HSE06@PBE gives InGa3Se2S2 in P3m1, no. 156 (at 4.5 GPa) a computed energy gap of 1.6 eV. MACE-MPA-0 (machine-learned potential) predicts that Co2GeSi in P21, no. 4 has a ΔH_f of -0.4 eV atom⁻¹. optB88-vdW gives MgCd2Zn2Te5 in C2/m a density of states within about 0.2 eV of the Fermi energy of 0.425 states/eV per atom. DFT (LDA) predicts that W2Mo2Se7Te in Cm, no. 8 (+1.5% biaxial strain in the (100) plane, other dimensions held) has a computed lowest direct band-gap energy E_dir of 1.079 eV. optB86b-vdW gives a free-standing 2D crystal of Ti2SSe2Te a density of states within about 0.2 eV of the Fermi energy of 0.321 states/eV per atom. DFT (LDA) gives TiWO5 in I4mm, no. 107 (at 12 GPa) a computed energy gap of 0.8 eV. DFT-PBEsol gives HfZrMo2N4 in Pmm2 (Pmm2 order with 62% unlike pairs) an a of 2.986 Å, a lattice parameter b of 5.491 Å, a c-axis lattice parameter of 5.184 Å, a calculated density of 10.12 g/cm³ and a mean nearest-neighbour (NN) spacing of 2.193 Å. MACE-MPA-0 (machine-learned potential) predicts that Fe2CoPtB2 in Fmm2 has a lowest zone-center optical phonon frequency (negative if imaginary) of 41.10 cm⁻¹. PET-OMat-S (machine-learned potential) predicts that KMnCO3F in P-6m2, no. 187 (remark: not the ground state; without LO-TO splitting) has a top zone-centre optical mode of 1449 cm⁻¹. PW91 predicts that MgCdSn2O6 in R3, no. 146 (remark: doubtful: it includes the strain energy of another functional's geometry) has a ΔH_f of -1.8 eV atom⁻¹. DFT-PBEsol gives Pt2Pd2GeSi3 in Pm, no. 6 a density of states within about 0.2 eV of the Fermi energy of 0.260 states/eV per atom. DFT (r2SCAN) gives titanium monosilicide (TiSi) in Cmmm, no. 65 (+1.5% biaxial strain in the (001) plane) a density of states within about 0.2 eV of the Fermi energy of 0.527 states/eV per atom, a strain energy E_s of 4.498 meV atom⁻¹ and a mean biaxial stress (tension positive) of 3.215 GPa. SevenNet-l3i5 (machine-learned potential) gives AuZnAl in F-43m, no. 216 a lowest zone-center optical phonon frequency (negative if imaginary) of 126.6 cm⁻¹. DFT-PBE predicts that rubidium fluoride (RbF) in F-43m, no. 216 has a cell volume per atom of 31 Å^3/atom. Measurements on RbF (Fm-3m) find a volume of 22.43 Å³/atom (diffraction). PET-MAD-S 1.6 (machine-learned potential) gives TaW4Mo3 in Cmmm, no. 65 a cell volume per atom of 16 Å^3/atom. rev-vdW-DF2 predicts that Ge2BiSb3Te8 in Pm, no. 6 (-0.8% biaxial strain in the (001) plane) has a computed lowest direct band-gap energy E_dir of 0.269 eV. DFT-PBE predicts that Ti4MoN5 in R-3m, no. 166 has a cell volume per atom of 10 Å^3/atom. PBE+D3(BJ) gives HfPt3Se8 in C2/m, no. 12 an a of 11.12 Å, a lattice parameter b of 7.394 Å, a c-axis lattice parameter of 6.373 Å, a calculated density of 8.846 g/cm³, a mean nearest-neighbour (NN) spacing of 2.539 Å and a lattice parameter β (conventional cell) of 90.22 degrees. MACE-MPA-0 (machine-learned potential) predicts that Ti2N2O in Cmc21, no. 36 has a modulus of rigidity (Hill average) of 25.73 GPa, a modulus of elasticity (Hill average) of 68.73 GPa, a VRH Poisson's ratio of 0.336, a speed of sound (longitudinal, polycrystalline) of 6.146 km/s, a transverse elastic wave velocity in the polycrystal of 3.057 km/s and a θ_D^el of 398.3 K. PET-OMAD-S (machine-learned potential) predicts that Pb2SnNb3O9 in P-3m1, no. 164 (-0.8% biaxial strain in the (0001) plane) has a cell volume per atom of 13 Å^3/atom. HSE06@PBE predicts that yttrium(III) oxide (Y2O3) in R-3c, no. 167 (at 2 GPa) has a computed energy gap of 6.2 eV. When Y2O3 (Ia-3) at ambient pressure is measured, the band gap is 5.6 eV (approximate value). GLLB-SC predicts that rock-salt lithium chloride (at 3 GPa) has a computed lowest direct band-gap energy E_dir of 11.04 eV. Measurements on LiCl (NaCl structure, Fm-3m) at ambient pressure find a band gap of 9.5 eV (approximate value). PET-OMAD-S (machine-learned potential) predicts that Ti3V2N5 in R-3m (+3% uniaxial strain along [0001]) has a cell volume per atom of 9 Å^3/atom. PBEsol+D3 predicts that InAlPSb in Pmm2, no. 25 (+1.5% biaxial strain in the (010) plane) has a computed lowest direct band-gap energy E_dir of 0.223 eV. DFT-PBEsol gives NbCo in P-6m2, no. 187 a density of states within about 0.2 eV of the Fermi energy of 1.261 states/eV per atom, a ⟨v_F⟩ of 3.223 10⁵ m/s, a spin polarization near the Fermi level of -11.02 % and a largest atomic spin magnetic moment of 0.697 Bohr magnetons. PET-OMat-S (machine-learned potential) predicts that Mn3AlC in Pm-3m, no. 221 (remark: without LO-TO splitting) has a top zone-centre optical mode of 726 cm⁻¹. DFT-PBE predicts that Sc3Ga2N5 in C2/m, no. 12 has a ΔH_f of -1.1 eV atom⁻¹. DFT-PBE gives MnFe6Pd in P4/mmm, no. 123 a density of states within about 0.2 eV of the Fermi energy of 0.971 states/eV per atom, a spin polarization near the Fermi level of 1.26 % and a largest atomic spin magnetic moment of 2.594 Bohr magnetons. DFT-PBE gives InCu3O2 in P2, no. 3 (-1.2% uniaxial strain along [100]) a longest In–X distance (X = first-shell neighbor) of 2.562 Å and a mean ε_trans of 0.583 %. revPBE gives TaNb3N4 in P-6m2, no. 187 (remark: doubtful) a density of states within about 0.2 eV of the Fermi energy of 0.092 states/eV per atom. HSE06@PBE predicts that Zn2SnSiO6 in R3, no. 146 (+2.4% biaxial strain in the (0001) plane) has a computed energy gap of 3.8 eV. DFT-PBEsol gives SrAu5 in P6/mmm a ΔH_f of -0.4 eV atom⁻¹.